Simulation summary

ScNi4Al (Cmmm); RPA@r2SCAN; E_f: -0.45 eV/atom
TiCuZn (P6_3/mmc); DFT-HSE06 (remark: doubtful: it includes the strain energy of another functional's geometry); E_f: -0.09 eV/atom
Ni2In (Fd-3m); SevenNet-l3i5 (machine-learned potential); E_f: -0.09 eV/atom
TaW2CN2 (Amm2); PET-OMAD-S (machine-learned potential); E_f: -0.52 eV/atom
NbVCu2Ge4 (P4mm); DFT-HSE06 (remark: doubtful: it includes the strain energy of another functional's geometry); E_f: -0.24 eV/atom
TaTiGe2Si2 (C2); rSCAN (remark: doubtful: it includes the strain energy of another functional's geometry); E_f: -0.36 eV/atom
ordered Mg0.75Zn0.25O (Pm); DFT-r2SCAN; E_f: -2.56 eV/atom
RbCsAgAu3P2 (Cm); DFT-PBEsol; E_f: -0.32 eV/atom
Al2B (P-3m1); PBEsol+D3 (remark: doubtful: it includes the strain energy of another functional's geometry); E_f: 0.00 eV/atom
MnCoRuSn (Pmmm); optB88-vdW (remark: doubtful: it includes the strain energy of another functional's geometry); E_f: 0.05 eV/atom
LaAgO (P4/nmm); WC; E_f: -2.00 eV/atom
CaMg5La4 (P2/m); DFT-r2SCAN; E_f: 0.03 eV/atom
NaScCdCl6 (P3); BLYP; E_f: -1.73 eV/atom
hexagonal TaB2; DFT-PBEsol; E_f: -0.71 eV/atom [experiment: formation enthalpy = -194.7 kJ/mol (298 K, calorimetry)]
Ti2TaAl3 (Cmmm); MS2 (remark: doubtful: it includes the strain energy of another functional's geometry); E_f: -0.36 eV/atom
SrSe4 (C2/c); DFT-HSE06; E_f: -0.75 eV/atom
NaLiAg2Sr2S4 (Cm); optB88-vdW; E_f: -1.43 eV/atom
TaNbAsP (Pmm2); SCAN (remark: doubtful: it includes the strain energy of another functional's geometry); E_f: -0.81 eV/atom
half-Heusler CuMgSb; LAK (remark: doubtful: it includes the strain energy of another functional's geometry); E_f: -0.25 eV/atom
NiCdGa (Amm2); r2SCAN+rVV10; E_f: -0.12 eV/atom
1T-MnSe2 (P-3m1); DFT-HSE06 (remark: doubtful: it includes the strain energy of another functional's geometry); E_f: -0.52 eV/atom [experiment: MnSe2 (Pa-3): formation enthalpy = -180.5 kJ/mol (single crystal, 298.15 K, recalculated from 630-760 K with estimated heat capacity, emf)]
In4Al2AsSb5 (P3m1); SCAN; E_f: -0.19 eV/atom
Y2RhCdAl4 (Amm2); MS2 (remark: doubtful: it includes the strain energy of another functional's geometry); E_f: -0.59 eV/atom
PdTa2S4Se2 (C2/m); BEEF-vdW; E_f: -0.81 eV/atom